First-principles data

ordered ZnSe<sub>0.5</sub>Te<sub>0.5</sub> (P-4m2, #115), Sb<sub>Te</sub> defect, site fraction 1/8 by PET-MAD-S 1.6 (machine-learned potential) -> energy of substitution 1.48 eV
ordered Ni<sub>2</sub>Ge<sub>0.25</sub>Si<sub>0.75</sub> (Pm, #6) by DFT (PBE) -> density of states N(E) averaged over approximately E<sub>F</sub> ± 0.4 eV 0.434 states/eV per atom
ordered Hf<sub>0.5</sub>Ti<sub>0.5</sub>N(0 1 0) surface (C2/m, #12), film thickness 13.9 Å by DFT (r2SCAN) -> density of states N(E) averaged over approximately E<sub>F</sub> ± 0.2 eV 0.403 states/eV per atom
NiPtGe<sub>2</sub>, film, in (010) orientation,, film thickness ~11 Å, plane indexed on the ordered lattice by r2SCAN+SOC -> electron work function 4.79 eV
rock-salt CaTe (Fm-3m), (110) surface, 6.7 Å film by DFT-LDA -> surface energy γ 0.89 J/m2
GaAl<sub>2</sub>PAs<sub>2</sub> (Imm2, #44) by DFT (PBEsol) -> calculated minimum vertical band gap 1.435 eV
Al<sub>2</sub>YGe<sub>2</sub>(11-20) surface (P-3m1, #164), film thickness 6.4 Å by DFT (PBEsol) -> electron work function 3.99 eV
chalcopyrite ZnSiP2 (I-42d), neutral Zn vacancy, 32-atom cell by DFT (PBE) (remark: doubtful: the moment doesn't fit the electron count, so bands are partly filled on this k-mesh) -> calculated widest band gap in the vicinity of the Fermi level 1.343 eV, calculated E<sub>LUMO</sub> − E<sub>HOMO</sub> 0.000 eV; vs lab value: undoped ZnSiP2 (I-42d): band gap 2.14 eV (124 K, pseudodirect or indirect, weak, E perpendicular to c, possibly defect-related, absorption)
Pb<sub>2</sub>SnSiCGe<sub>3</sub>(0 1 0) surface (Amm2, #38), film thickness 20.7 Å by DFT (PBEsol) -> density of states N(E) averaged over approximately E<sub>F</sub> ± 0.2 eV 0.299 states/eV per atom
CuCo<sub>2</sub> (P2/m, #10) by PET-OMat-S (machine-learned potential) (remark: without LO-TO splitting) -> highest optical phonon frequency at Γ 272 cm^-1
cristobalite-type boron orthophosphate (I-4, #82), Ge<sub>B</sub> defect, site fraction 1/5 by mBJ -> net spin magnetisation per cell 1 Bohr magnetons, maximum site-projected spin moment 0.412 Bohr magnetons
NaH (sodium hydride) (Fm-3m, #225) by WC -> calculated band-gap energy 3.67 eV
ordered Sn<sub>0.5</sub>Ge<sub>0.5</sub>TeSe, 2D form by DFT (PBE) (remark: doubtful: the cell and its end members may not have kept one structure) -> alloy formation energy referenced to the corresponding SnGeSe<sub>4</sub> and SnGeTe<sub>4</sub> sheets 31.42 meV atom⁻¹
PdIr(1 1 0) surface (P4/mmm, #123), film thickness 7.8 Å by DFT (PBEsol) -> electron work function 5.36 eV
MoWTa(0 1 0) surface (Cmmm, #65), film thickness 6.8 Å by DFT (PBE) -> average nearest-neighbour interatomic distance 2.752 angstrom, slab thickness d between the centres of the outermost atoms 4.489 angstrom, shortest interatomic distance 2.743 angstrom
Mo2AlC MAX phase (P63/mmc), neutral N interstitial, 32-atom cell by WC -> density of states N(E) averaged over approximately E<sub>F</sub> ± 0.4 eV 0.542 states/eV per atom
ordered BaTe<sub>0.5</sub>S<sub>2.5</sub> (Cmm2, #35) by DFT (PBEsol) -> hole effective mass (harmonic mean over directions) 0.726 m_0, VRH shear modulus G 28.54 GPa, E<sub>Hill</sub> 69.47 GPa, frequency of the highest optical mode at Γ in the computed cell 428.4 cm^-1, Poisson's ratio (Voigt–Reuss–Hill average) 0.217, longitudinal sound velocity v<sub>l</sub> (polycrystalline) 4.085 km/s
BeTiCTe (R3m) by DFT (PBEsol) -> length of lattice vector a 3.320 angstrom, c lattice constant 18.82 angstrom
PbSiC<sub>2</sub>(11-20) surface (P3m1, #156), film thickness 6.8 Å by DFT (PBE) -> surface energy γ 1.05 J/m2
Ga<sub>3</sub>Ni<sub>2</sub>(0001) surface (P-3m1, #164), film thickness 9.9 Å by PET-OMat-S (machine-learned potential) -> surface energy γ 1.36 J/m2
Fe4B3 (C2/c) by DFT (PBE) -> density of states N(E) averaged over approximately E<sub>F</sub> ± 0.4 eV 0.660 states/eV per atom, spin polarisation near the Fermi level -31.45 %, maximum site-projected spin moment 1.852 Bohr magnetons
D019 Co<sub>3</sub>W by DFT (PBE) -> length of lattice vector a 5.109 angstrom, c lattice constant 4.096 angstrom; vs lab value: a = 5.12, c = 4.116 Å (quoted from experiment)
BiSbSe<sub>3</sub>, Ti<sub>Bi</sub> defect in a sheet, site fraction 1/4 by hybrid DFT (HSE06) (remark: doubtful: the run may have ended in a false, metastable or unconverged electronic or spin state) -> calculated widest band gap in the vicinity of the Fermi level 0.914 eV, calculated E<sub>LUMO</sub> − E<sub>HOMO</sub> 0.914 eV, net spin magnetisation per cell 0.193 Bohr magnetons, maximum site-projected spin moment 0.834 Bohr magnetons
GaGeTe (R-3m), sheet, 1 layer by DFT-LDA -> formation energy from the elements -0.17 eV atom⁻¹
2H-aluminum monophosphide(10-10) surface, film thickness 16.7 Å by PBE0@PBE -> ionisation energy 6.51 eV
tetragonal perovskite barium metatitanate, V<sub>Ba</sub>[0] defect, 30 atoms per supercell, pure elements as reference by vdW-DF (remark: doubtful: it includes the strain energy of another functional's geometry) -> defect formation energy 8.94 eV
Al<sub>5</sub>V<sub>2</sub> (P4/mbm, #127) by DFT (PBEsol) -> formation energy from the elements -0.19 eV atom⁻¹
tetragonal scheelite bismuth vanadium tetraoxide by DFT (PBE) (remark: doubtful) -> ρ 6.838 g/cc; vs lab value: BiVO4 (pucherite, Pbcn): density 6.57 g/cm³
TaWS4 (Pm), sheet, 1 layer by rev-vdW-DF2 -> electron work function 6.04 eV
SnGePBr, 2D form by DFT (PBEsol) -> electron affinity (EA) 4.42 eV
Ga2TeSe (P3m1), sheet, 1 layer by PBE+D3(BJ) -> calculated minimum vertical band gap 1.234 eV; vs lab value: GaTe0.5Se0.5 (alloy, monoclinic, C2/m): band gap 1.8 eV (nanostructure, photoluminescence)
hexagonal tungstia (P6/mmm, #191) by LDA+U -> volume 14.9 Å^3/atom; vs lab value: volume 14.99 Å³/atom (diffraction)